Calculated properties

VOF3 (space group P21/c), +0.75% biaxial strain in the (010) plane / PET-OMat-S+D3(BJ) (machine-learned potential) / volume 14.0 Å³/atom; vs measured: unstrained VOF3 (P21/c): volume = 13.02 Å³/atom (183 K, diffraction)
AuSbSe2 (space group C2/m) / MACE-MPA-0 (machine-learned potential) (remark: doubtful: it relaxed to a cell whose proportions differ from the given one's by over 8%) / lowest optical phonon at the zone centre (negative if imaginary) 10.43 cm⁻¹
MoS2, 2D form, uniaxial strain of +3% parallel to the shortest primitive vector, no Poisson relaxation / PET-OMAD-S (machine-learned potential) (remark: without LO-TO splitting) / highest zone-center phonon frequency 454 cm-1
S2V, 2D form, +0.75% in-plane uniaxial strain perpendicular to the shortest lattice vector / SevenNet-0 (machine-learned potential) (remark: without LO-TO splitting) / highest zone-center phonon frequency 345 cm-1
ordered Ge0.25Si0.75O2 (space group No. 71), at 8 gigapascals / rigid-ion Morse (force field) (remark: without LO-TO splitting) / highest zone-center phonon frequency 1069 cm-1
MnP-type NiSi (space group Pnma) / GFN1-xTB (tight binding) (remark: doubtful: it relaxed to a cell whose proportions differ from the given one's by over 8%) / lowest optical phonon at the zone centre (negative if imaginary) 73.38 cm⁻¹
Sc3C2Br (space group P-3m1), on the lattice of Sc3C2Cl / r²SCAN (remark: without LO-TO splitting) / highest zone-center phonon frequency 634 cm-1
BCo4Mo6Ni2 (space group No. 227) / PBE / lattice constant a 10.90 Å